[r2SCAN] Cd4 O8 Si1 Sn1 (I4̄): density = 5.854 g/cm³, mean distance to the nearest neighbour = 1.911 Å, lattice constant a = 7.662 Å, lattice constant c = 7.001 Å, mean distance from the Cd site to its 4 nearest neighbours = 2.206 Å
[r2SCAN] L21 CrCo₂Al, +2% biaxial strain in the (001) plane: density = 7.061 g/cm³, mean distance to the nearest neighbour = 2.469 Å, shortest distance from Co to its first shell of neighbours = 2.469 Å, longest distance from Co to its first shell of neighbours = 2.469 Å, strain normal to the (001) plane = -2.124 %
[r2SCAN] LuAl2N3 (Imm2): density = 6.134 g/cm³, mean distance to the nearest neighbour = 1.937 Å, lattice constant a = 3.243 Å, lattice constant b = 9.918 Å, lattice constant c = 4.560 Å, mean distance from the Lu site to its 4 nearest neighbours = 2.186 Å
[r2SCAN] CoIr7 (Fm-3m): density = 20.91 g/cm³, mean distance to the nearest neighbour = 2.702 Å, lattice constant a = 7.641 Å, mean distance from the Co site to its 12 nearest neighbours = 2.702 Å
[r2SCAN] As3 In4 P1 (P4̄m2): density = 5.343 g/cm³, mean distance to the nearest neighbour = 2.616 Å, lattice constant a = 4.286 Å, lattice constant c = 12.10 Å, mean distance from the In site to its 4 nearest neighbours = 2.623 Å
[r2SCAN] Ra1 S1 Sr1 Te1 (R3m): density = 5.329 g/cm³, mean distance to the nearest neighbour = 3.238 Å, lattice constant a = 4.686 Å, lattice constant c = 23.26 Å, mean distance from the Ra site to its 6 nearest neighbours = 3.424 Å
[r2SCAN] NbHf5C6 (P-3m1): density = 11.93 g/cm³, mean distance to the nearest neighbour = 2.296 Å, lattice constant a = 3.260 Å, lattice constant c = 15.98 Å, mean distance from the Hf site to its 6 nearest neighbours = 2.313 Å
[r2SCAN] lanthanum gold indium silicide (LaAuIn₂Si) (Imm2): density = 8.474 g/cm³, mean distance to the nearest neighbour = 2.767 Å, lattice constant a = 4.522 Å, lattice constant b = 4.657 Å, lattice constant c = 11.05 Å, mean distance from the Au site to its 10 nearest neighbours = 3.083 Å
[HSE06] I1 K3 O1 (P4/mmm): density = 2.852 g/cm³, mean distance to the nearest neighbour = 2.886 Å, lattice constant a = 5.331 Å, mean distance from the I site to its 12 nearest neighbours = 3.770 Å
[PBEsol] NaNO2 (C2): density = 2.141 g/cm³, mean distance to the nearest neighbour = 1.544 Å, lattice constant a = 6.291 Å, lattice constant b = 4.270 Å, lattice constant c = 4.110 Å, β of the conventional cell = 104.2 °; vs experiment: NaNO2 (body-centered orthorhombic, Imm2): density 2.168 g/cm³
[r2SCAN] Sc-Pd-Ag-Au compound Sc₄Pd₄Ag₃Au (Imm2): density = 8.840 g/cm³, mean distance to the nearest neighbour = 2.795 Å, lattice constant a = 4.876 Å, lattice constant b = 9.759 Å, lattice constant c = 8.890 Å, mean distance from Ag to its 10 nearest neighbours = 2.893 Å
[r2SCAN] Hg3 S1 Se2 (Imm2): density = 7.734 g/cm³, mean distance to the nearest neighbour = 2.603 Å, lattice constant a = 4.310 Å, lattice constant b = 12.95 Å, lattice constant c = 6.092 Å, mean distance from the Hg site to its 4 nearest neighbours = 2.641 Å
[PBEsol] Au1 Ge1 Li1 S2 Se2 Sr1 (P1): density = 5.296 g/cm³, mean distance to the nearest neighbour = 2.404 Å, lattice constant a = 6.050 Å, lattice constant b = 6.067 Å, lattice constant c = 6.391 Å, mean distance from Li to its 4 nearest neighbours = 2.570 Å
[r2SCAN] Ca-Y-Ir compound CaYIr₂ (P4/mmm): density = 10.80 g/cm³, mean distance to the nearest neighbour = 2.926 Å, lattice constant a = 3.384 Å, lattice constant c = 6.891 Å, mean distance from the Ir site to its 14 nearest neighbours = 3.144 Å
[HSE06] Al1 As1 Ga2 S3 (Cm): density = 3.514 g/cm³, mean distance to the nearest neighbour = 2.278 Å, lattice constant a = 12.85 Å, lattice constant b = 3.777 Å, lattice constant c = 6.658 Å, β of the conventional cell = 99.14 °
[r2SCAN+D3(BJ)] hafnium zirconium titanium sulfide (HfZrTiS₆) (Cm): density = 4.390 g/cm³, mean distance to the nearest neighbour = 2.480 Å, lattice constant a = 13.16 Å, lattice constant b = 3.577 Å, lattice constant c = 8.492 Å, β of the conventional cell = 105.2 °
[r2SCAN] TaNbSiC3 (P3m1): density = 7.267 g/cm³, mean distance to the nearest neighbour = 1.996 Å, lattice constant a = 3.261 Å, lattice constant c = 8.385 Å, mean distance from the Nb site to its 4 nearest neighbours = 2.083 Å
[HSE06] Cd1 Se4 Si1 Tl2 (I4̄2m): density = 6.435 g/cm³, mean distance to the nearest neighbour = 2.612 Å, lattice constant a = 8.144 Å, lattice constant c = 6.731 Å, mean distance from the Cd site to its 4 nearest neighbours = 2.687 Å; vs experiment: a = 8.02, c = 6.646 Å (polycrystal, powder X-ray diffraction)
[r2SCAN] chalcopyrite BeSiAs₂: density = 4.091 g/cm³, mean distance to the nearest neighbour = 2.285 Å, lattice constant a = 5.338 Å, lattice constant c = 10.65 Å, mean distance from Be to its 4 nearest neighbours = 2.259 Å
[r2SCAN] Cu1 Ge1 Hg1 Na1 S1 Se3 (P1): density = 5.258 g/cm³, mean distance to the nearest neighbour = 2.406 Å, lattice constant a = 5.851 Å, lattice constant b = 5.910 Å, lattice constant c = 7.015 Å, mean distance from the Ge site to its 4 nearest neighbours = 2.356 Å
[r2SCAN] GaSc2Al3N6 (P3m1): density = 4.726 g/cm³, mean distance to the nearest neighbour = 2.105 Å, lattice constant a = 2.997 Å, lattice constant c = 14.67 Å, mean distance from the Ga site to its 6 nearest neighbours = 2.116 Å
[HSE06+D3] C3 I1 N1 (P2₁/m): density = 2.539 g/cm³, mean distance to the nearest neighbour = 1.343 Å, lattice constant a = 5.619 Å, lattice constant b = 6.882 Å, lattice constant c = 6.001 Å, β of the conventional cell = 94.27 °
[HSE06] cesium lanthanum thallium iodide (CsLaTl₂I₆) (R3): density = 4.454 g/cm³, mean distance to the nearest neighbour = 3.311 Å, lattice constant a = 8.886 Å, lattice constant c = 23.59 Å, mean distance from the Cs site to its 6 nearest neighbours = 3.889 Å
[HSE06] Cu2 Na1 P1 S1 Se3 (Cm): density = 4.290 g/cm³, mean distance to the nearest neighbour = 2.270 Å, lattice constant a = 8.680 Å, lattice constant b = 8.494 Å, lattice constant c = 6.367 Å, β of the conventional cell = 132.1 °
[HSE06] Lu2In3Ga3N8 (P3m1): density = 7.396 g/cm³, mean distance to the nearest neighbour = 2.049 Å, lattice constant a = 3.440 Å, lattice constant c = 22.25 Å, mean distance from the Lu site to its 4 nearest neighbours = 2.158 Å
[r2SCAN] Br2 I4 In1 K2 Sc1 (P1̄): density = 3.681 g/cm³, mean distance to the nearest neighbour = 2.946 Å, lattice constant a = 7.622 Å, lattice constant b = 8.238 Å, lattice constant c = 8.331 Å, mean distance from the K site to its 7 nearest neighbours = 3.615 Å
[PBEsol] lutetium aluminum nitride (Lu₄Al₃N₇) (R3m): density = 9.445 g/cm³, mean distance to the nearest neighbour = 2.205 Å, lattice constant a = 3.158 Å, lattice constant c = 53.69 Å, mean distance from the Lu site to its 6 nearest neighbours = 2.294 Å
[r2SCAN] Lu-Al-Sn compound LuAlSn (P6̄m2): density = 8.052 g/cm³, mean distance to the nearest neighbour = 2.936 Å, lattice constant a = 4.829 Å, lattice constant c = 3.275 Å, mean distance from the Lu site to its 12 nearest neighbours = 3.233 Å
[r2SCAN] CdMg2S2Se (Imm2): density = 3.417 g/cm³, mean distance to the nearest neighbour = 2.488 Å, lattice constant a = 4.116 Å, lattice constant b = 12.38 Å, lattice constant c = 5.800 Å, mean distance from the Mg site to its 4 nearest neighbours = 2.486 Å
[HSE06] Pb5 S1 Te4 (R3m): density = 5.998 g/cm³, mean distance to the nearest neighbour = 2.968 Å, lattice constant a = 4.362 Å, lattice constant c = 79.57 Å, mean distance from the Pb site to its 4 nearest neighbours = 3.162 Å
[r2SCAN] Na4SeS (P4/mmm): density = 2.317 g/cm³, mean distance to the nearest neighbour = 2.849 Å, mean distance from Se to its 8 nearest neighbours = 2.900 Å, mean distance from S to its 8 nearest neighbours = 2.839 Å
[r2SCAN] W-Al compound WAl (P1̄): density = 11.53 g/cm³, mean distance to the nearest neighbour = 2.689 Å, lattice constant a = 2.718 Å, lattice constant b = 2.720 Å, lattice constant c = 4.286 Å, mean distance from the Al site to its 12 nearest neighbours = 2.822 Å